In the lab, V2C (phase not stated) shows a Debye temperature of 490 K (calorimetric, low-temperature specific heat). vdW-DF2 gives α-divanadium carbide a longitudinal elastic wave velocity of 7.99 km/s, a shear-wave speed of 4.30 km/s and a θ$_D$ of 633 K. As measured, Os2Si3 (Pbcn) has a = 11.094, b = 8.927, c = 5.551 Å (diffraction, on the paper's own axes). revTPSS predicts that osmium sesquisilicide (Os$_2$Si$_3$) (Pbcn) has a lattice parameter a of 11.098 Å, a b lattice parameter of 8.970 Å and a cell length c of 5.562 Å. When CuCrO2 (R-3m) is measured, the highest zone-centre phonon is 703 cm⁻¹ (3-layer polytype, powder, Raman). revPBE+D3 predicts that delafossite cuprous chromite (remark: without LO-TO splitting) has a top zone-centre optical mode of 675 cm⁻¹. When YbS (Fm-3m) is measured, the zone-centre TO phonon is 203 cm⁻¹ (77 K, IR). r2SCANh predicts that rock-salt YbS (Fm-3m) (remark: without LO-TO splitting) has a top zone-centre optical mode of 201 cm⁻¹.